- SrAg2Pb2 in P4/nmm, no. 129: PET-MAD-S 1.6 (machine-learned potential) formation energy -0.3 eV/atom
- RbPaF6 in Cmme, no. 67: DFT-LDA (remark: doubtful: it includes the strain energy of another functional's geometry) formation energy -3.7 eV/atom
- Rh2Co in C2/m, no. 12: BEEF-vdW formation energy 0.0 eV/atom
- Zr4RuSi4 in C2/m, no. 12: HSE (remark: doubtful: it includes the strain energy of another functional's geometry) formation energy -1.0 eV/atom
- Pb3Mg2S5 in R3m, no. 160: rev-vdW-DF2 formation energy -1.0 eV/atom
- 2H-TaS2 in P6_3/mmc, no. 194: MACE-MPA-0 (machine-learned potential) (remark: doubtful: it includes the strain energy of another functional's geometry) formation energy -1.0 eV/atom [expt.: formation enthalpy -354 kJ/mol (powder, Kubaschewski's thermochemical tables)]
- TiCuB in Cmcm, no. 63: r²SCAN formation energy -0.6 eV/atom
- Na2LiAu3C6 in R32, no. 155: GGA-PBEsol formation energy 0.4 eV/atom
- Cd4S3Se in Pmc2_1, no. 26: HSE formation energy -0.7 eV/atom
- FeCo2Rh in I-4m2: r²SCAN (remark: doubtful) formation energy 0.0 eV/atom
- CdRhBr6 in R-3, no. 148: r²SCAN formation energy -0.7 eV/atom
- Zr3Ge4 in Cmcm, no. 63: GGA-PBEsol formation energy -0.7 eV/atom
- Al7Bi3As2Sb2 in R3m: r²SCAN formation energy -0.2 eV/atom
- B3Al4As6Sb in Imm2: PET-OMAD-S (machine-learned potential) formation energy 0.0 eV/atom
- SOBr2 in P2_1/m, no. 11: r²SCAN+D3(BJ) formation energy -0.6 eV/atom
- IrBO3 in R-3c, no. 167: DFT-LDA (remark: doubtful: it includes the strain energy of another functional's geometry) formation energy -1.7 eV/atom